When CrMoRu (Imma) is calculated with HSE06, the bulk elastic modulus is 285 GPa.

We ran SG4 on tetragonal Pt4 Ru2 Sc5 Zr1 (#139) and found that its formation enthalpy is -0.94 eV/atom.

We ran HSE06 on orthorhombic Ca1 Mo2 O4 (#63) and found that its mean atomic volume is 11.1 Å^3/atom.

When monoclinic Al1 Cd1 Cu1 S3 (#8) ((001) in-plane biaxial strain of -1%) is calculated with HSE06, the calculated Eg (direct) is 1.965 eV, the energy relative to the unstrained structure is 1.255 meV per atom and the ⟨σ∥⟩ (tension positive) is -0.980 GPa.

We ran PBEsol on hexagonal Al1 Hf2 (#194) and found that its c33 is 225.8 GPa, its c44 is 66.14 GPa, its Hill-averaged Poisson ratio is 0.274, its vL (polycrystal) is 4.299 km s⁻¹, its polycrystalline transverse sound velocity is 2.399 km s⁻¹ and its Debye temperature ΘD from the average sound velocity is 296.5 K.

We ran HSE06 on tetragonal Ag1 Cu1 Mn1 Si1 Te4 (#82) and found that its formation enthalpy is -0.32 eV/atom.

When rhombohedral Al2 Ga3 P2 Sb3 (#160) ((0001) in-plane biaxial strain of -0.5%) is calculated with PET-OMAD-S (machine-learned potential), the mean atomic volume is 24.8 Å^3/atom.

We ran MS-PBEl on tetragonal F4 K1 Sc1 (#123) (remark: doubtful) and found that its harmonic mean of the directional hole effective masses is 2.399 m₀.

We ran r2SCAN on LaPdCo4 (Cmmm) and found that its mean atomic volume is 15.5 Å^3/atom.

In the lab, MgSiO3 (Pnma) shows a formation enthalpy of -1445.1 kJ/mol (perovskite (orthorhombic), 298 K). We ran SCAN+rVV10 on orthorhombic MgSiO3 perovskite and found that its formation enthalpy is -3.01 eV/atom.

When MgZr4Zn (P4/mmm) is calculated with HSE06, the formation enthalpy is -0.09 eV/atom.

We ran r2SCAN on tetragonal Co1 Rh1 W2 (#139) and found that its N(E) within ~0.2 eV of EF is 0.479 states/eV per atom, its mean Fermi velocity ⟨vF⟩ is 6.652 10⁵ m/s, its Drude plasma energy ħω_p averaged over directions is 6.697 eV, its free-carrier plasma energy in the ab plane is 6.974 eV, its Drude plasma frequency for light polarized along c is 6.104 eV and its (ρλ)_avg over directions is 8.088 10⁻¹⁶ Ω m².

When orthorhombic Au1 Cu3 In2 (#38) is calculated with r2SCAN, the crystallographic density Dx is 10.77 g/cm³, the average nearest-neighbour interatomic distance is 2.700 Å, the a is 4.363 Å, the b-axis lattice constant is 3.203 Å, the c lattice constant is 13.62 Å and the mean bond length between the Cu site and its 12 nearest neighbours is 2.832 Å.

When Al3W2Mo (P2/m) is calculated with EAM (force field), the mean atomic volume is 17.0 Å^3/atom.

We ran PET-OMAD-S+D3(BJ) (machine-learned potential) on RbZnSbCl6 (P312) (remark: without LO-TO splitting) and found that its highest phonon wavenumber at q = 0 (without LO–TO splitting) is 258 cm⁻¹.

When unstrained Cd1 Te1 (F-43m) is measured, the volume is 34.01 Å³/atom (diffraction). When Cd1 Te1 ((111) in-plane biaxial strain of -2%) is calculated with Stillinger-Weber (force field), the mean atomic volume is 33.1 Å^3/atom.